GGA-PBEsol run on Au2 Yb1 (space group P6/mmm, hexagonal) finished: stiffness matrix element C13 = 45.20 GPa, stiffness matrix element C33 = 66.97 GPa, stiffness matrix element C44 = 22.60 GPa, Poisson's ratio (Voigt–Reuss–Hill average) = 0.393
r²SCAN run on Al3 Co1 Cu3 Pt1 (space group P4mm, tetragonal), lattice parameters set to CoPtNi3Al3 values finished: stiffness matrix element C13 = 202.0 GPa, stiffness matrix element C33 = 233.0 GPa, stiffness matrix element C44 = 150.4 GPa, largest atomic spin magnetic moment = 0.764 μ_B, Poisson's ratio (Voigt–Reuss–Hill average) = 0.338, longitudinal wave velocity of the polycrystalline aggregate = 5.890 km s⁻¹
GGA-PBEsol run on As1 Pt1 (space group P6_3/mmc, hexagonal) finished: stiffness matrix element C13 = 121.6 GPa, stiffness matrix element C33 = 323.9 GPa, stiffness matrix element C44 = 13.20 GPa, Poisson's ratio (Voigt–Reuss–Hill average) = 0.422
GGA-PBEsol run on Cr1 In2 O6 (space group I-42m, tetragonal) finished: stiffness matrix element C13 = 109.8 GPa, stiffness matrix element C33 = 229.0 GPa, stiffness matrix element C44 = 36.10 GPa, Poisson's ratio (Voigt–Reuss–Hill average) = 0.356, longitudinal wave velocity of the polycrystalline aggregate = 6.085 km s⁻¹, polycrystalline shear wave velocity = 2.873 km s⁻¹
GGA-PBEsol run on Co1 Mn1 P1 (space group P-62m, hexagonal) finished: stiffness matrix element C13 = 147.8 GPa, stiffness matrix element C33 = 336.8 GPa, stiffness matrix element C44 = 133.3 GPa, largest atomic spin magnetic moment = 2.572 μ_B, Poisson's ratio (Voigt–Reuss–Hill average) = 0.273, longitudinal wave velocity of the polycrystalline aggregate = 7.130 km s⁻¹
r²SCAN run on Cd2 Pb4 Se5 Te1 (space group P-3m1, trigonal) finished: stiffness matrix element C13 = 40.77 GPa, stiffness matrix element C33 = 81.74 GPa, stiffness matrix element C44 = 31.41 GPa, Poisson's ratio (Voigt–Reuss–Hill average) = 0.300, longitudinal wave velocity of the polycrystalline aggregate = 3.365 km s⁻¹, polycrystalline shear wave velocity = 1.799 km s⁻¹
GGA-PBEsol run on Si2 V1 (space group I4/mmm, tetragonal), lattice parameters set to VGe2 values finished: stiffness matrix element C13 = 33.12 GPa, stiffness matrix element C33 = 225.6 GPa, stiffness matrix element C44 = 144.8 GPa, Poisson's ratio (Voigt–Reuss–Hill average) = 0.119, longitudinal wave velocity of the polycrystalline aggregate = 7.394 km s⁻¹, polycrystalline shear wave velocity = 4.863 km s⁻¹; vs experiment: unstrained Si2 V1 (P6222): Poisson's ratio = 0.158 (single crystal, Hill average of measured single-crystal elastic constants), longitudinal speed of sound = 8.757 km/s (ultrasonic); unstrained Si2 V1 (P6422): transverse speed of sound = 5.54 km/s (by ultrasonic measurement)
DFT-LDA run on Br1 N1 Ti1 (space group R-3m, rhombohedral), lattice parameters set to ZrNBr values (remark: doubtful: the result may have an error that comes from the set-up or the analysis) finished: stiffness matrix element C13 = -5.36 GPa
r²SCAN run on Cu3 S1 Se3 V1 (space group R3m, rhombohedral) finished: stiffness matrix element C13 = 27.12 GPa, stiffness matrix element C33 = 66.87 GPa, stiffness matrix element C44 = 27.66 GPa, Poisson's ratio (Voigt–Reuss–Hill average) = 0.252, longitudinal wave velocity of the polycrystalline aggregate = 3.862 km s⁻¹, polycrystalline shear wave velocity = 2.225 km s⁻¹
BEEF-vdW run on Ni1 S2 (space group P-3m1, trigonal) finished: stiffness matrix element C13 = 23.28 GPa, stiffness matrix element C33 = 25.07 GPa, stiffness matrix element C44 = 10.26 GPa, Poisson's ratio (Voigt–Reuss–Hill average) = 0.273
GGA-PBEsol run on Al1 In3 N5 Sc1 (space group R3m, rhombohedral) finished: stiffness matrix element C13 = 92.29 GPa, stiffness matrix element C33 = 277.4 GPa, stiffness matrix element C44 = 43.14 GPa, Poisson's ratio (Voigt–Reuss–Hill average) = 0.337, longitudinal wave velocity of the polycrystalline aggregate = 6.213 km s⁻¹, polycrystalline shear wave velocity = 3.083 km s⁻¹
GGA-PBEsol run on Cd1 Li2 Mg1 P2 (space group P-4m2, tetragonal) finished: stiffness matrix element C13 = 31.59 GPa, stiffness matrix element C33 = 109.6 GPa, stiffness matrix element C44 = 42.13 GPa, Poisson's ratio (Voigt–Reuss–Hill average) = 0.214, longitudinal wave velocity of the polycrystalline aggregate = 5.896 km s⁻¹, polycrystalline shear wave velocity = 3.558 km s⁻¹
GGA-PBEsol run on Ag1 As2 Cs5 (space group R-3m, rhombohedral) finished: stiffness matrix element C13 = 5.53 GPa, stiffness matrix element C33 = 37.30 GPa, stiffness matrix element C44 = 3.55 GPa, Poisson's ratio (Voigt–Reuss–Hill average) = 0.329, longitudinal wave velocity of the polycrystalline aggregate = 2.228 km s⁻¹, polycrystalline shear wave velocity = 1.125 km s⁻¹
r²SCAN run on Ag3 Cs2 Fr1 Sb2 (space group R-3m, rhombohedral) finished: stiffness matrix element C13 = 13.02 GPa, stiffness matrix element C33 = 33.03 GPa, stiffness matrix element C44 = 9.50 GPa, Poisson's ratio (Voigt–Reuss–Hill average) = 0.320, longitudinal wave velocity of the polycrystalline aggregate = 2.191 km s⁻¹, polycrystalline shear wave velocity = 1.126 km s⁻¹
r²SCAN run on LuZrN2 (space group P4/mmm) finished: stiffness matrix element C13 = 97.70 GPa, stiffness matrix element C33 = 484.9 GPa, stiffness matrix element C44 = 159.0 GPa, Poisson's ratio (Voigt–Reuss–Hill average) = 0.201, longitudinal wave velocity of the polycrystalline aggregate = 6.835 km s⁻¹, polycrystalline shear wave velocity = 4.182 km s⁻¹
r²SCAN+D3(BJ) run on TiSeHBr (space group R3m) finished: stiffness matrix element C13 = 8.55 GPa, stiffness matrix element C33 = 45.57 GPa, stiffness matrix element C44 = 9.50 GPa, Poisson's ratio (Voigt–Reuss–Hill average) = 0.256
r²SCAN run on Sc1 V2 (space group P6/mmm, hexagonal) finished: stiffness matrix element C13 = 73.73 GPa, stiffness matrix element C33 = 200.8 GPa, stiffness matrix element C44 = 44.19 GPa, Poisson's ratio (Voigt–Reuss–Hill average) = 0.320, longitudinal wave velocity of the polycrystalline aggregate = 6.201 km s⁻¹, polycrystalline shear wave velocity = 3.192 km s⁻¹
GGA-PBEsol run on Bi1 Ga1 Ir2 Nb2 (space group I-42d, tetragonal) finished: stiffness matrix element C13 = 139.9 GPa, stiffness matrix element C33 = 253.6 GPa, stiffness matrix element C44 = 71.08 GPa, Poisson's ratio (Voigt–Reuss–Hill average) = 0.337, longitudinal wave velocity of the polycrystalline aggregate = 4.665 km s⁻¹, polycrystalline shear wave velocity = 2.315 km s⁻¹
HSE run on In1 Ni2 Ta1 (space group P4/mmm, tetragonal) finished: stiffness matrix element C13 = 105.3 GPa, stiffness matrix element C33 = 241.4 GPa, stiffness matrix element C44 = 47.36 GPa, Poisson's ratio (Voigt–Reuss–Hill average) = 0.328, longitudinal wave velocity of the polycrystalline aggregate = 4.579 km s⁻¹, polycrystalline shear wave velocity = 2.315 km s⁻¹
GGA-PBEsol run on Al2 Ba1 O8 Zr2 (space group P-3, trigonal) finished: stiffness matrix element C13 = 53.62 GPa, stiffness matrix element C33 = 93.28 GPa, stiffness matrix element C44 = 19.07 GPa, Poisson's ratio (Voigt–Reuss–Hill average) = 0.357, longitudinal wave velocity of the polycrystalline aggregate = 5.281 km s⁻¹, polycrystalline shear wave velocity = 2.488 km s⁻¹
optPBE-vdW run on Al1 Nb2 W1 (space group P4/mmm, tetragonal) finished: stiffness matrix element C13 = 139.1 GPa, stiffness matrix element C33 = 242.5 GPa, stiffness matrix element C44 = 85.57 GPa, Poisson's ratio (Voigt–Reuss–Hill average) = 0.325, longitudinal wave velocity of the polycrystalline aggregate = 5.317 km s⁻¹, polycrystalline shear wave velocity = 2.705 km s⁻¹
GGA-PBEsol run on Au1 Ni2 Ti1 (space group P4/mmm, tetragonal) finished: stiffness matrix element C13 = 180.0 GPa, stiffness matrix element C33 = 244.1 GPa, stiffness matrix element C44 = 107.5 GPa, Poisson's ratio (Voigt–Reuss–Hill average) = 0.357, longitudinal wave velocity of the polycrystalline aggregate = 4.968 km s⁻¹, polycrystalline shear wave velocity = 2.342 km s⁻¹
GGA-PBEsol run on Be1 Cd6 S7 (space group R3, rhombohedral) finished: stiffness matrix element C13 = 45.67 GPa, stiffness matrix element C33 = 108.7 GPa, stiffness matrix element C44 = 18.69 GPa, Poisson's ratio (Voigt–Reuss–Hill average) = 0.353, longitudinal wave velocity of the polycrystalline aggregate = 4.464 km s⁻¹, polycrystalline shear wave velocity = 2.129 km s⁻¹
GGA-PBEsol run on Zr2TiAg3 (space group P4/mmm) finished: stiffness matrix element C13 = 102.5 GPa, stiffness matrix element C33 = 176.3 GPa, stiffness matrix element C44 = 73.09 GPa, largest atomic spin magnetic moment = 0.638 μ_B, Poisson's ratio (Voigt–Reuss–Hill average) = 0.347, longitudinal wave velocity of the polycrystalline aggregate = 4.463 km s⁻¹